Computed values

When SrScO$_{4}$B [#62] is calculated with DFT (r2SCAN), the V/N is 12.5 Å³/atom.

When Rb2AgNbS4 [Fddd] is calculated with r2SCAN+rVV10, the V/N is 28.9 Å³/atom. Measurements on Rb2AgNbS4 (Fddd) find a volume of 29.60 Å³/atom (diffraction).